NaLiTaNbO6 (R3, No. 146)
functional: LAK
remark: doubtful: it includes the strain energy of another functional's geometry
formation energy: -2.9 eV per atom

W6Mo (C2/m, No. 12)
functional: PET-OMat-S (machine-learned potential)
formation energy: 0.0 eV per atom

zinc-blende ZnSe (F-43m)
functional: GGA-PBEsol
formation energy: -0.7 eV per atom
experiment: formation enthalpy = -163 kJ/mol, or -0.8447 eV/atom (298 K)

InGaSeTe (P3m1, No. 156), 2D sheet, 1 layer
functional: r²SCAN
remark: doubtful: it includes the strain energy of another functional's geometry
formation energy: -0.5 eV per atom

VNbSe4 (P2/m, No. 10)
functional: PBE+D3(BJ)
formation energy: -0.8 eV per atom

BN (P-6m2)
functional: MACE-MPA-0 (machine-learned potential)
remark: doubtful: it includes the strain energy of another functional's geometry
formation energy: -1.3 eV per atom
experiment: BN (hexagonal, P63/mmc): formation enthalpy = -254.4 kJ/mol (298 K)

LaScTa2O8 (I-4)
functional: GGA-PBEsol
formation energy: -3.2 eV per atom

pyrite-type PdS2 (Pa-3, No. 205)
functional: GGA-PBEsol
remark: doubtful: it includes the strain energy of another functional's geometry
formation energy: -0.3 eV per atom
experiment: PdS2 (Pbca): formation enthalpy = -19.4 kcal/mol (298 K)

Ba2TiSnO6 (Fm-3m, No. 225)
functional: MS2
formation energy: -2.9 eV per atom

Sn2Pt2S4Te3Se, 2D sheet
functional: GGA-PBEsol
formation energy: -0.3 eV per atom

Mg2Zn2SiGeO8 (Imm2)
functional: GGA-PBEsol
formation energy: -2.2 eV per atom

Hf2TiNbO8 (I-4m2, No. 119)
functional: GGA-PBEsol
remark: doubtful: it includes the strain energy of another functional's geometry
formation energy: -3.1 eV per atom

HfTeS2 (P21/m, No. 11), 2D sheet, 1 layer
functional: GGA-PBE
remark: doubtful: it includes the strain energy of another functional's geometry
formation energy: -1.1 eV per atom

Hf2TiS3Se3 (Cm, No. 8), 2D sheet, 1 layer
functional: rev-vdW-DF2
formation energy: -1.4 eV per atom

Pd2Pt4Ge3 (Amm2, No. 38)
functional: r²SCAN
remark: doubtful: it includes the strain energy of another functional's geometry
formation energy: -0.5 eV per atom

WSSe (R3m, No. 160)
functional: PET-MAD-S 1.6 (machine-learned potential)
remark: doubtful: it includes the strain energy of another functional's geometry
formation energy: -0.8 eV per atom

vacancy-ordered double perovskite Rb2SnCl6 (Fm-3m, No. 225)
functional: GGA-PBEsol
formation energy: -1.6 eV per atom
experiment: formation enthalpy = -1529 kJ/mol (powder, 298 K, solution calorimetry)

Mg3ZnF8 (Immm, No. 71)
functional: GGA-PBEsol
formation energy: -3.3 eV per atom

Cs2LiGaHF5 (Cm, No. 8)
functional: PET-MAD-S 1.6 (machine-learned potential)
formation energy: -2.6 eV per atom

GeSiO4 (F222, No. 22)
functional: r²SCAN
remark: doubtful: it includes the strain energy of another functional's geometry
formation energy: -2.4 eV per atom

rocksalt SrSe
functional: LDA
remark: doubtful: it includes the strain energy of another functional's geometry
formation energy: -2.1 eV per atom
experiment: formation enthalpy = -385.8 kJ/mol (298 K)

NiPdAl4O8 (F-43m, No. 216)
functional: GGA-PBEsol
remark: doubtful
formation energy: -2.2 eV per atom

Ti2V2GeSi7 (C2, No. 5)
functional: r²SCAN
remark: doubtful: it includes the strain energy of another functional's geometry
formation energy: -0.4 eV per atom

La2YNbO7 (Ama2, No. 40)
functional: rSCAN
remark: doubtful: it includes the strain energy of another functional's geometry
formation energy: -3.7 eV per atom